The (010) surface of CdSbS2Br (C2/m) (7.8 Å film) was studied in HSE06@PBE, where its electron affinity χ equals 3.94 eV.
Within DFT (LDA), the (0 0 1) surface plane of AlN3Sc2 (#71) (9.2 Å film) is found to have an electron affinity χ of 2.83 eV.
Within DFT-PBEsol, the (010) surface of monoclinic ZrO2 (P21/c) (10.4 Å film) is found to have an electron affinity χ of 1.50 eV. Measurements on ZrO2 (phase not stated) find an electron affinity of 2.07 eV.
A sheet of WMoO6 (Pm) (2 layers) was studied in DFT-PBEsol (remark: doubtful), where its electron affinity χ equals 7.01 eV.
Within DFT-PBEsol, the (1 1 0) surface plane of 3C-CSi (#216) (4.6 Å film, hydrogen-capped) is found to have an electron affinity χ of 2.68 eV.
A sheet of SbGaSe2Te (R3m) (1 layer) was studied in optB88-vdW (remark: doubtful), where its electron affinity χ equals 4.56 eV.
A sheet of InSbS2Te was studied in PBE+D3 (remark: doubtful), where its electron affinity χ equals 5.14 eV.
Within DFT-r2SCAN, the (11-20) surface plane of Al2Ga2InSb5 (#160) (4.5 Å film) is found to have an electron affinity χ of 3.78 eV.
The (1 0 0) surface plane of O4TiZr (#51) (5.8 Å film) was studied in DFT-r2SCAN, where its electron affinity χ equals 4.05 eV.
The (001) surface of LuN (Fm-3m) (11.9 Å film) was studied in r2SCAN+rVV10, where its electron affinity χ equals 2.96 eV.
The (1 1 0) surface plane of HLi (#225) (18.3 Å film) was studied in DFT-PBE, where its electron affinity χ equals 1.22 eV.
The (11-20) surface plane of C4Si3Sn (#160) (8.1 Å film) was studied in DFT-r2SCAN, where its electron affinity χ equals 4.85 eV.
A sheet of YGaSe3 (P3m1) (1 layer) was studied in HSE06@PBE (remark: doubtful), where its electron affinity χ equals 6.22 eV.
The (1 1 0) surface plane of BC2N (#17) (5.1 Å film) was studied in DFT-PBEsol, where its electron affinity χ equals 4.33 eV.
Within DFT-PBE, the (001) surface of α-cristobalite GeO2 (P41212) (9.1 Å film) is found to have an electron affinity χ of 6.01 eV.
Within DFT-PBEsol, the (11-20) surface of B2NP (R3m) (8.7 Å film) is found to have an electron affinity χ of 4.71 eV.
Within PBE+D3(BJ), the (0 1 0) surface plane of BrClCu2 (#26) (19.8 Å film) is found to have an electron affinity χ of 4.14 eV.
Within DFT-r2SCAN, the (0 0 1) surface plane of HfO4Ti (#13) (10.3 Å film) is found to have an electron affinity χ of 3.64 eV.
The (0 1 0) surface plane of NbO5V (#8) (5.5 Å film) was studied in DFT-PBEsol, where its electron affinity χ equals 4.79 eV.
Within DFT-PBEsol, the (0001) surface plane of alpha-quartz O2Si (#152) (9.1 Å film) is found to have an electron affinity χ of 4.69 eV. In the lab, O2Si (amorphous) shows an electron affinity of 0.9 eV (298 K).
A two-dimensional structure of InS (#194) (1 layer) was studied in r2SCAN+D3(BJ), where its electron affinity χ equals 4.32 eV.
Within DFT-PBE, the (1 1 0) surface plane of zinc-blende CdS (#216) (14.4 Å film) is found to have an electron affinity χ of 4.48 eV. Measurements on CdS (P63mc) find an electron affinity of 4.5 eV (n-type).
Within PBE+D3(BJ), the (11-20) surface of Mg2CdZnO4 (P3m1) (8.2 Å film) is found to have an electron affinity χ of 3.84 eV.
A two-dimensional structure of MoTe4W (#8) (1 layer) was studied in rVV10, where its electron affinity χ equals 3.90 eV.
Within DFT-PBE, the (1 1 0) surface plane of AlAs (10.1 Å film) is found to have an electron affinity χ of 4.51 eV. Experiment gives AlAs (zincblende, F-43m) an electron affinity of 3.5 eV (298 K).
A thin (11-20)-oriented layer of AsGa2N (about 7 Å thick (on the ordered crystal's own axes), with P for the outermost As) was studied in DFT (LDA), where its electron affinity χ equals 4.71 eV.
Within DFT (LDA), a two-dimensional structure of Pt2SSe3 (#10) (2 layers) is found to have an electron affinity χ of 4.98 eV.
Within HSE06@PBE, a two-dimensional structure of PtSe8Zr3 is found to have an electron affinity χ of 4.74 eV.
Within HSE06@PBE, a two-dimensional structure of AsGeSe is found to have an electron affinity χ of 3.48 eV.
The (0 0 1) surface plane of MgO (8.5 Å film) was studied in vdW-DF, where its electron affinity χ equals 1.49 eV. Measurements on MgO (Fm-3m) find an electron affinity of 1 eV.
The (11-20) surface plane of GaInNSb (#156) (3.9 Å film) was studied in PBE+D4, where its electron affinity χ equals 3.56 eV.
A two-dimensional structure of alpha-GeS (1 layer) was studied in r2SCAN+rVV10, where its electron affinity χ equals 3.28 eV. Experimentally, GeS (Pnma) has an electron affinity of 4.11 eV (photoemission ionisation energy minus band gap).